Benchmark for LiCrS2 (P-3m1)

### Lattice constant a
| source | value | notes |
|---|---|---|
| LDA | 3.42 Å | calculated |
| experiment | 3.456 Å | filled CdI2 type |
| experiment | 3.464 Å | filled CdI2 type, 293 K |

### Lattice constant c
| source | value | notes |
|---|---|---|
| LDA | 5.81 Å | calculated |
| experiment | 6.02 Å | filled CdI2 type |
| experiment | 6.037 Å | filled CdI2 type, 293 K |
| experiment | 6.037 Å | - |

### Density
| source | value | notes |
|---|---|---|
| PBE | 3.27 g/cm³ | calculated |
| r²SCAN | 3.24 g/cm³ | calculated |
| LDA | 3.473 g/cm³ | calculated |
| PBEsol | 3.44 g/cm³ | calculated |
| r2SCAN+rVV10 | 3.3 g/cm³ | calculated |
| experiment | 3.26 g/cm³ | ordered NiAs type, X-ray density, X-ray diffraction |

### Volume
| source | value | notes |
|---|---|---|
| r2SCAN+rVV10 | 15.49 Å³/atom | calculated |
| SevenNet-l3i5 (machine-learned potential) | 15.92 Å³/atom | calculated |
| PBE | 15.6 Å³/atom | calculated |
| PBEsol | 14.87 Å³/atom | calculated |
| r²SCAN | 15.7 Å³/atom | calculated |
| LDA | 14.71 Å³/atom | calculated |
| experiment | 15.57 Å³/atom | diffraction |

### Curie-Weiss temperature
| source | value | notes |
|---|---|---|
| r²SCAN | -42 K | calculated |
| experiment | -276 K | - |